First-principles data

Formula, Symmetry, Case, Method, Remark, Result, experiment
Sn3AlZr5(10-10), #193, -, RPBE, -, CO adsorption energy (RPBE) -1.996 eV, -
o-Zr3N4, -, -, r2SCAN+rVV10, -, compression modulus 211 GPa, "Zr3N4 (I-43d): bulk modulus = 217 GPa (give or take 20, corrected for porosity, by picosecond laser ultrasonics, on a porous, oxygen-bearing polycrystal)"
Zn2SrK2O4, #52, -, DFT-r2SCAN, -, calculated energy band gap 2.69 eV, -
Al4GeO8, #12, Na_i, "r2SCAN, against HSE06's band edges", -, donor ionization energy ΔE_D from the conduction band edge 1.07 eV; ionisation energy of the defect's deepest level with respect to the closer band edge 1.07 eV, -
Ir17RuLa27, #1, -, DFT-r2SCAN, the magnetic order is undecided, largest atomic magnetic moment 0.02 μB; saturation magnetic polarisation J_s 0.01 T; abs((N_↑ − N_↓)/(N_↑ + N_↓)) at E_F 20 %, -
Ti3InN2(10-12), #194, -, DFT-r2SCAN, -, surface energy γ 1.69 J/m², -
NiCu3O6(021), #65, -, DFT-r2SCAN, -, r²SCAN adsorption energy of H -2.19 eV, -
WAl6Lu17O36, #1, -, DFT-r2SCAN, -, density 8.78 g/cm^3; signed distance to the hull of all other phases (positive above) 81 meV atom⁻¹; E_coh 7.01 eV atom⁻¹, -
Ba4Zr3O10, I4/mmm, (001) surface, band alignment in G0W0 (on r2SCAN's bands), -, G0W0 ionization potential of the most stable surface 5.22 eV; depth of the G0W0 conduction band minimum below the vacuum level at the most stable surface 0.00 eV, -
IrCd8Ag16Si7O32, #1, -, DFT-r2SCAN, -, compression modulus 82 GPa, -
SnMg3Cs2P4(001), #72, -, DFT-r2SCAN, may be polar, surface energy γ 0.78 J/m², -
Sr3Cs2Cl8, #2, no spin, r2SCAN+rVV10, -, enthalpy of formation -2.69 eV atom⁻¹, -
Mo2VO6, #136, -, DFT-r2SCAN, -, average volume per atom 10.6 Å3/atom, -
Re2MnBa4O12, #166, -, DFT-r2SCAN, -, largest atomic magnetic moment 4.12 μB; saturation magnetic polarisation J_s 0.00 T; energetic preference for ferromagnetism over the lowest-lying alternative ordering -9 meV per magnetic atom, -
SnCu24Ba7O32, #42, -, r2SCAN+U, -, density 5.40 g/cm^3; signed distance to the hull of all other phases (positive above) 75 meV atom⁻¹, -
PbRhSr, #62, -, DFT-r2SCAN, -, magnetic moment per atom 0.00 μB per atom, -
K2PdAs2, Cmcm, (130) surface, r2SCAN+rVV10, may be polar, surface energy γ 0.53 J/m², -
ZnMgSe2, #31, -, DD-RSH-CAM, -, calculated DD-RSH-CAM band gap 3.77 eV, -
TiCdLi2O4, #91, -, DFT-r2SCAN, -, density 4.93 g/cm^3; signed distance to the hull of all other phases (positive above) 66 meV atom⁻¹; E_coh 4.94 eV atom⁻¹, -
Ni4Hf3Si4, #71, -, DFT-r2SCAN, -, average volume per atom 13.8 Å3/atom, -
MnBaF4(010), #36, -, r2SCAN+U, -, surface energy γ 0.38 J/m², -
MgXe7I8F56, C2/m, -, r2SCAN+rVV10, -, density 4.33 g/cm^3; signed distance to the hull of all other phases (positive above) 40 meV atom⁻¹; E_coh 2.36 eV atom⁻¹, -
2H-MoS2, P63/mmc, -, r2SCAN+rVV10, -, density 4.90 g/cm^3; signed distance to the hull of all other phases (positive above) -258 meV atom⁻¹; E_coh 5.04 eV atom⁻¹, "density = 4.9 g/cm³ (2H), cohesive energy = 5.18 eV per atom"
SnIrHf, #189, -, DFT-r2SCAN, -, "rms group velocity of electrons at the Fermi energy 6.24 10⁵ m/s; Drude plasma frequency for E ∥ a 0.84 eV; unscreened plasma frequency along b 0.84 eV; ω_p,c 5.00 eV", -